{"compound": "tetragonal O2 Pb1 Sn1", "space_group": "#99", "method": "rev-vdW-DF2", "mh* (harmonic average over directions) [m_0]": 1.931}
{"compound": "(110) tetragonal Co2 Fe3 Pt1 surface", "space_group": "#123", "system": "7.8 Å thick film", "method": "DFT (LDA)", "calculated energy gap [eV]": 0.0}
{"compound": "(110) B2 RhAl surface", "system": "6.4 Å thick film", "method": "DFT-PBEsol", "near-Fermi-level density of states (DOS, window half-width ≈ 0.2 eV) [states/eV per atom]": 0.482}
{"compound": "Pt5S4Se6", "space_group": "P1", "system": "neutral Pt vacancy (site 2 of 5), 30-atom cell", "method": "PBE+D3(BJ)", "near-Fermi-level density of states (DOS, window half-width ≈ 0.4 eV) [states/eV per atom]": 0.329}
{"compound": "(001) tetragonal Mn1 O4 Sr2 surface", "space_group": "#139", "system": "6.3 Å thick film", "method": "DFT-r2SCAN", "remark": "not the ground state", "highest spin magnetic moment among all atomic sites [Bohr magnetons]": 2.772}
{"compound": "(111) L12 AuCu3 surface", "system": "6.4 Å thick film", "method": "DFT-PBE", "workfunction [eV]": 4.5}
{"compound": "(101) tetragonal Al4 Cu1 Pt1 surface", "space_group": "#123", "system": "6.7 Å thick film", "method": "DFT-r2SCAN", "workfunction [eV]": 4.3}
{"compound": "Cu2O", "space_group": "Pn-3m", "system": "(111) surface, 9.9 Å film", "method": "DFT-HSE06", "EA [eV]": 3.9, "observed": "Cu2O (cuprite, Pn-3m): electron affinity 3.2 eV"}
{"compound": "Nb2RhGa", "space_group": "Pmmm", "system": "(110) surface, 4.6 Å film", "method": "DFT-PBEsol", "mean nearest-neighbour (NN) spacing [Å]": 2.653, "film thickness measured between the outermost atomic centers [Å]": 3.096, "shortest nearest-neighbor distance [Å]": 2.633}
{"compound": "triclinic In7 P2 S7 Sb7 Te12", "space_group": "#1", "system": "near configuration", "method": "rVV10", "calculated E_LUMO − E_HOMO [eV]": 0.000}
{"compound": "rhombohedral ordered ScIn0.25Ga0.25Al0.5O3", "space_group": "#146", "method": "DFT-HSE06", "calculated energy gap [eV]": 5.4}
{"compound": "orthorhombic Al1 Hf3 N1", "space_group": "#63", "system": "O on the N site, 1/6 substitution", "method": "DFT-PBEsol", "a-axis lattice constant [Å]": 3.285, "b-axis lattice constant [Å]": 11.25, "unit-cell parameter c [Å]": 8.808, "average nearest-neighbor distance at the 6-coordinate dopant site [Å]": 2.255, "volume change per atom [%]": -0.208}
{"compound": "(0001) Ru surface", "system": "12.9 Å thick film", "method": "PBEsol+SOC", "near-Fermi-level density of states (DOS, window half-width ≈ 0.2 eV) [states/eV per atom]": 1.031}
{"compound": "trigonal ordered InSe0.5S0.5", "space_group": "#164", "system": "2D form, 2 layers thick", "method": "DFT-r2SCAN", "calculated minimum direct band gap [eV]": 1.675}
{"compound": "(001) rutile-type ZrO2 surface", "space_group": "#136", "system": "6.5 Å thick film", "method": "LAK", "valence band maximum below the vacuum level [eV]": 6.8}
{"compound": "CsKB6H6", "space_group": "F-43m", "method": "SCAN", "formation enthalpy [eV atom⁻¹]": -0.4}
{"compound": "(110) fluorite CdF2 surface", "system": "3.8 Å thick film", "method": "DFT (LDA)", "remark": "doubtful: it includes the strain energy of another functional's geometry", "E_surf [J/m²]": 0.7}
{"compound": "GeSi7", "space_group": "P-43m", "system": "neutral Si vacancy (next to 1 Ge and 3 Si), 32-atom cell, Ge-rich", "method": "SevenNet-0 (machine-learned potential)", "formation energy [eV]": 2.0}
{"compound": "NiIn2", "space_group": "I4/mcm", "system": "(101) surface, 4.2 Å film", "method": "DFT-r2SCAN", "remark": "doubtful", "near-Fermi-level density of states (DOS, window half-width ≈ 0.2 eV) [states/eV per atom]": 0.789}
{"compound": "SnSiGeN4", "space_group": "Pm", "method": "PET-MAD-S 1.6 (machine-learned potential)", "volume [Å^3/atom]": 13}
{"compound": "(010) orthorhombic B1 Co1 surface", "space_group": "#63", "system": "10.7 Å thick film", "method": "DFT-PBEsol", "near-Fermi-level density of states (DOS, window half-width ≈ 0.2 eV) [states/eV per atom]": 0.527}
{"compound": "monoclinic S4 Sb1 V1", "space_group": "#10", "system": "2D form, 2 layers thick", "method": "LDA (VWN)", "remark": "doubtful", "near-Fermi-level density of states (DOS, window half-width ≈ 0.2 eV) [states/eV per atom]": 0.328}
{"compound": "Cd4S3Se", "space_group": "Cm", "system": "(010) surface, 8.5 Å film", "method": "PBE0@PBE", "EA [eV]": 3.8}
{"compound": "hexagonal C2 N2 Nb3 V1", "space_group": "#187", "method": "DFT-PBE", "a-axis lattice constant [Å]": 3.638, "unit-cell parameter c [Å]": 8.610, "density [g/cc]": 6.424, "mean nearest-neighbour (NN) spacing [Å]": 2.086, "shortest nearest-neighbor distance [Å]": 2.081}